Simulation summary

crystal & symmetry & functional & result & lab value \\
\hline
NaHF$_5$B & P$\bar{1}$ & hybrid DFT (HSE06) & calculated direct band gap 10.37 eV & - \\
Co$_6$LiO$_7$ & P1 & r²SCAN+U & calculated direct band gap 1.03 eV & - \\
Ti$_2$Lu$_2$O$_5$Se$_2$ & Cmmm & hybrid DFT (HSE06) & calculated direct band gap 1.45 eV & - \\
Ba2I3Br & C2/m & hybrid DFT (HSE06) & calculated direct band gap 5.06 eV; theoretical density 3.68 g/cc & - \\
FeCa$_2$O$_3$ & P$\bar{3}$m1 & r²SCAN+U & calculated direct band gap 2.93 eV & - \\
Rb2NaCrCl6 & Fm-3m & r²SCAN+U & calculated direct band gap 2.82 eV & - \\
Cs2NaYbBr6 & Fm-3m & DFT (r2SCAN) & calculated direct band gap 0.32 eV & - \\
Ga$_3$Ir & P4$_2$/mnm & hybrid DFT (HSE06) & calculated direct band gap 0.33 eV & - \\
TaBa$_2$TlO$_6$ & R$\bar{3}$ & hybrid DFT (HSE06) & calculated direct band gap 4.07 eV & - \\
ScLiS$_2$ & Cm & hybrid DFT (HSE06) & calculated direct band gap 1.94 eV & - \\
LiTaB$_2$O$_6$ & R$\bar{3}$ & hybrid DFT (HSE06) & calculated direct band gap 5.85 eV; theoretical density 5.07 g/cc; energy above the convex hull of competing phases 70 meV/atom & - \\
spinel tin nitride & - & DFT (r2SCAN) & calculated direct band gap 0.92 eV & band gap = 1.55 eV (γ, spinel) \\
rubidium indium diselenide (RbInSe$_2$) & R$\bar{3}$m & hybrid DFT (HSE06) & calculated direct band gap 2.17 eV & - \\
Ag$_2$Rb$_6$OS & Fm$\bar{3}$m & hybrid DFT (HSE06) & calculated direct band gap 1.59 eV; theoretical density 3.02 g/cc; energy above the convex hull of competing phases 95 meV/atom & - \\
double perovskite ScBa$_2$SbO$_6$ & - & DFT (r2SCAN) & calculated direct band gap 4.24 eV & band gap = 4.2 eV (powder, diffuse reflectance) \\
AlAgRbF$_6$ & Imma & DFT (r2SCAN) & calculated direct band gap 0.95 eV & - \\
vanadium pentoxide (V$_2$O$_5$) & C222$_1$ & DFT (r2SCAN) & calculated direct band gap 1.08 eV & V2O5 (Pmmn): smallest direct gap = 2.3 eV (powder, diffuse reflectance) \\
MoCs$_2$Br$_6$ & I4/mmm & r²SCAN+rVV10 & calculated direct band gap 0.18 eV & - \\
HgCaF$_4$ & Cmmm & hybrid DFT (HSE06) & calculated direct band gap 4.53 eV; theoretical density 5.31 g/cc; energy above the convex hull of competing phases 30 meV/atom & - \\
In$_2$AuAgTe$_4$ & Pbam & hybrid DFT (HSE06) & calculated direct band gap 1.03 eV & - \\
LuAsO3 & P21/m & hybrid DFT (HSE06) & calculated direct band gap 3.98 eV; theoretical density 8.06 g/cc; energy above the convex hull of competing phases 152 meV/atom & - \\
ordered Rb$_{0.2}$Li$_{0.8}$F & F$\bar{4}$3m & hybrid DFT (HSE06) & calculated direct band gap 7.55 eV; theoretical density 2.63 g/cc & - \\
HfIBr & Pnma & hybrid DFT (HSE06) & calculated direct band gap 1.14 eV & - \\
HfLi$_2$N$_2$ & P$\bar{3}$m1 & hybrid DFT (HSE06) & calculated direct band gap 3.86 eV & - \\
Hf$_2$SbS$_4$Br$_3$ & P$\bar{3}$ & DFT-PBE & calculated direct band gap 1.33 eV & - \\
BiKO$_2$ & C2/c & hybrid DFT (HSE06) & calculated direct band gap 2.87 eV; theoretical density 5.90 g/cc; energy above the convex hull of competing phases -37 meV/atom & - \\
Y$_3$O$_4$Cl & Cmcm & hybrid DFT (HSE06) & calculated direct band gap 5.70 eV & - \\
sodium tetrafluoroferrate (NaFeF$_4$) & Cmmm & r²SCAN+U & calculated direct band gap 3.40 eV & - \\
cadmium hexafluorozirconate (CdZrF$_6$) & R$\bar{3}$ & r²SCAN+U & calculated direct band gap 7.09 eV & - \\
rubidium copper trichloride (RbCuCl$_3$) & P2$_1$/c & r²SCAN+rVV10 & calculated direct band gap 1.32 eV & - \\
Sc3RhO6 & R3 & hybrid DFT (HSE06) & calculated direct band gap 3.86 eV & - \\
beryllium aluminum silicate (Be$_3$Al$_2$Si$_6$O$_{18}$) & P6/mcc & DFT (r2SCAN) & calculated direct band gap 6.22 eV & band gap = 8.9 eV (single crystal, 300 K, estimate from VUV reflection and luminescence excitation spectra) \\